Computed values

RuCoPbO6 (P312), at 2 GPa | hybrid DFT (HSE06) (remark: doubtful) | volume: 10.8 Å3/atom
ordered Hf₀.₅Zr₀.₅Ga (Amm2, No. 38) | TASK | density of states N(E) averaged over approximately E_F ± 0.2 eV: 0.456 states/eV per atom | average electron speed at the Fermi level: 5.244 10⁵ m/s
YV₂Ga₂ (I4/mmm, No. 139), at 20 gigapascals | HISS | theoretical electronic band gap: 0.00 eV
indium(III) phosphide (P4/nmm, No. 129) | rVV10 (remark: without LO-TO splitting) | highest phonon wavenumber at q = 0 (without LO–TO splitting): 238 1/cm; vs measured: InP (F-43m): highest zone-centre phonon 304 cm⁻¹ (at room temperature, by Raman scattering, on a single crystal)
InAl₂N₃ (P3m1, No. 156) | DFT-PBEsol | volume: 12.0 Å3/atom
fcc Ir (Fm-3m) | r2SCAN+rVV10 | theoretical electronic band gap: 0.00 eV; vs measured: band gap 0 eV (fcc, a metal, no gap)
RbCdSb (P6₃/mmc, No. 194) | DFT-PBEsol (remark: doubtful: the gap is so narrow that the bands may be crossed or inverted) | theoretical electronic band gap: 0.06 eV
WZ gallium(III) arsenide, (112̄0) in-plane biaxial strain of +3% | r2SCAN+D3(BJ)-ATM | strain energy E_s: 20.11 meV per atom | avg. in-plane stress (+ = tension): 4.589 GPa
MnZn₃O₄ (P4̄3m, No. 215) | DFT (LDA) | net spin moment: 0.62 μ_B/atom
Y₆Hg₂AlIn₃ (I4mm, No. 107) | PET-MAD-S 1.6 (machine-learned potential) | C44: 40.17 GPa | ν (Hill average): 0.335 | longitudinal wave speed c_L in a polycrystal: 3.536 km/s | speed of sound (shear waves, polycrystal): 1.763 km/s | elastic-constant Debye temperature T_D: 199.5 K
Ir₃Cu (P4/mmm, No. 123) | DFT (r2SCAN) | theoretical electronic band gap: 0.00 eV
Rb₂ZrBr₆ (Fm3̄m, No. 225) | HSE06+BSE | exciton binding energy (lowest direct state): 1.497 eV | lowest optically allowed excitonic transition energy: 2.689 eV
wurtzite aluminum arsenide (P6₃mc, No. 186), under uniaxial strain of +2.4% in the [0001] direction | DFT (r2SCAN) | strain energy E_s: 5.975 meV per atom | σ (uniaxial, tension positive): 3.484 GPa
AlGa₂P₂Sb (Cm, No. 8), (100) in-plane biaxial strain of +2% | TPSSh | theoretical direct gap E_g,dir: 1.514 eV
ordered SrSe₀.₈Te₀.₂ (Immm, No. 71), same cell size and shape as Ba₅Se₄Te | evGW@r2SCAN | theoretical electronic band gap: 3.81 eV
Zr₂AgAl (I4/mmm, No. 139) | HSE12s | theoretical electronic band gap: 0.00 eV